Simulation summary

GGA-PBEsol gives Sn2SSe [R-3m] a cell volume per atom of 25.0 Å3/atom.
PET-OMat-S (machine-learned potential) predicts that tantalum niobium carbide (TaNbC2) [R-3m, rhombohedral] (-1% (0001) biaxial strain) has a cell volume per atom of 11.2 Å3/atom.
PET-OMat-S (machine-learned potential) gives MnFePdNi5 [Amm2] (+3% biaxial strain in the (001) plane) a cell volume per atom of 12.1 Å3/atom.
GGA-PBE predicts that hafnium zirconium niobium oxide (HfZr2NbO8) [Pmm2, orthorhombic] has a cell volume per atom of 11.2 Å3/atom.
r²SCAN predicts that rock-salt SnTe [Fm-3m, cubic] has a cell volume per atom of 32.3 Å3/atom. Experiment gives it a volume of 31.11 Å³/atom (diffraction).
PET-OMAD-S (machine-learned potential) gives MgCdZn2O4 [P3m1] (-1.5% biaxial strain in the (0001) plane) a cell volume per atom of 12.6 Å3/atom.
MACE-MPA-0 (machine-learned potential) gives Mn2AlB2 MAB phase [Cmmm, orthorhombic] a cell volume per atom of 9.0 Å3/atom. Experiment gives it a volume of 9.35 Å³/atom (diffraction).
GGA-PBE predicts that SrFe2Sn9 intermetallic [P6/mmm, hexagonal] has a cell volume per atom of 26.2 Å3/atom.
PET-OMat-S (machine-learned potential) predicts that calcium tin lead chloride (CaSnPbCl6) [P312, trigonal] has a cell volume per atom of 31.0 Å3/atom.
MACE-MPA-0 (machine-learned potential) gives hafnium tin oxide (HfSnO4) [P-4m2, tetragonal] a cell volume per atom of 11.5 Å3/atom.
LAK predicts that In5N2As3 [C2, monoclinic] (-1.5% (001) biaxial strain) has a cell volume per atom of 23.1 Å3/atom.
DFT-LDA gives Pb2Si4CGe5 [P3m1, trigonal] (at 4.5 gigapascals) a cell volume per atom of 19.1 Å3/atom.
GGA-PBE predicts that YTiZr2 intermetallic [P3m1, trigonal] has a cell volume per atom of 23.7 Å3/atom.
GGA-PBE predicts that lithium tantalum niobium oxide (Li2TaNbO6) [R-3, rhombohedral] (-2% (10-10) biaxial strain) has a cell volume per atom of 10.6 Å3/atom.
r²SCAN predicts that rock-salt AlP has a cell volume per atom of 16.0 Å3/atom.
revPBE gives rock-salt NaF a cell volume per atom of 13.8 Å3/atom. Measurements on NaF (Fm-3m) find a volume of 12.49 Å³/atom (341 K, diffraction).
GGA-PBE gives aluminum selenide (Al6Se7) [P2_1/m, monoclinic] a cell volume per atom of 21.7 Å3/atom.
GGA-PBEsol gives chromium nitride (CrN) [I4/mmm, tetragonal] a cell volume per atom of 8.4 Å3/atom. Experiment gives CrN (Fm-3m) a volume of 8.92 Å³/atom (diffraction).
GGA-PBEsol predicts that Rb2Zn3GeAs4 [C222, orthorhombic] (+1% (001) biaxial strain) has a cell volume per atom of 24.4 Å3/atom.
GFN1-xTB (tight binding) gives epsilon-CoSi (-4.5% uniaxial strain parallel to [110]) a cell volume per atom of 11.3 Å3/atom.
r²SCAN predicts that Ge2BiSb3Te8 [Cm] (+3% uniaxial strain along [010]) has a cell volume per atom of 31.3 Å3/atom.
GGA-PBEsol gives Ni4GeSi3 [Pm, monoclinic] a cell volume per atom of 12.1 Å3/atom.
PET-OMAD-S (machine-learned potential) predicts that zinc arsenide (Zn3As2) [Pn-3m, cubic] (at 3 gigapascals) has a cell volume per atom of 19.2 Å3/atom. As measured, Zn3As2 (Pn-3m) at ambient pressure has a volume of 19.61 Å³/atom (diffraction).
GGA-PBEsol gives Mo3IrCuAl3 intermetallic [P3m1, trigonal] (-2% (0001) biaxial strain) a cell volume per atom of 15.0 Å3/atom.